Computed values

Crystal & Symmetry & Case & Functional & Remark & Result & expt. \\
\hline
BeCdSi2P4 & #82 & neutral antisite Si on the Be sublattice, 32-atom cell, μ_i = μ_i(pure element) & PBE & - & defect formation energy 2.08 eV & - \\
GaAlN2 & #156 & neutral antisite Ga on the N sublattice (next to 3 Al and 1 Ga), 36-site supercell & HSE06@PBE & - & calculated width of the largest electronic gap close to E_F 1.563 eV; calculated E_gap (HOMO-LUMO) 0.920 eV; total magnetic moment per cell 2 μ_B; largest local magnetic moment (spin contribution) 0.419 μ_B & - \\
CaIrO3 & #63 & - & PBEsol & - & N(E) within ~0.4 eV of E_F 0.493 states/eV per atom; spin polarization ratio near the Fermi energy -6.81 % & - \\
AuAg3 & - & slab model of the (0001) surface, ~7 Å thick, outermost Ag replaced by Cu & PBE & doubtful & N(E) within ~0.2 eV of E_F 0.436 states/eV per atom & - \\
ZrTiO4 & #119 & (100) surface, 5.8 Å thick film & PBE & - & ionization potential (IP) 6.55 eV & - \\
ZrPtS2Se2 & #6 & 2D form, 2L & HSE06@PBE & - & calculated E_gap 0.87 eV & - \\
Ge3Si3N8 & #5 & - & LDA & - & calculated width of the largest electronic gap close to E_F 3.144 eV; calculated E_gap (HOMO-LUMO) 3.144 eV & - \\
rutile VO2 & - & - & LDA & - & V/N 9.3 Å^3/atom & volume 9.77 Å³/atom (diffraction) \\
SnSi5GeC5 & #8 & - & PET-OMat-S (machine-learned potential) & - & longitudinal wave velocity of the polycrystalline aggregate 8.565 km/s; transverse acoustic velocity v_T in polycrystalline form 5.221 km/s; Debye temperature (elastic) 732.5 K & - \\
SnGeSi2O8 & #1 & - & rigid-ion Morse (force field) & - & Debye temperature (elastic) 300.6 K & - \\
Pb5Se4Te & C2/m & - & r²SCAN & - & calculated E_g (direct) 0.643 eV & - \\
HgTl2C2 & P-3m1 & Au substituting for Hg, 25% Au & LDA & - & N(E) within ~0.4 eV of E_F 0.479 states/eV per atom & - \\
ZnSnO3 & - & slab model of the (001) surface, ~12 Å thick, outermost O replaced by S & PBE & - & E_vac − E_CBM 5.82 eV & - \\
LiCl & P63mc & (11-20) surface, 13.7 Å film & HSE06@PBE & - & ionization potential (IP) 8.60 eV & - \\
tetrataenite (NiFe) & - & (110) surface, 8.9 Å thick film & EAM (force field) & - & E_surf 1.90 J/m² & - \\
Na4MgTe2Br2 & #139 & - & PBE & - & calculated density 3.494 g/cc; mean nearest-neighbour (NN) spacing 2.871 angstrom; unit-cell edge length a 5.935 angstrom; unit-cell parameter c 14.34 angstrom; mean Br–neighbor distance (6 nearest neighbors) 2.980 angstrom & - \\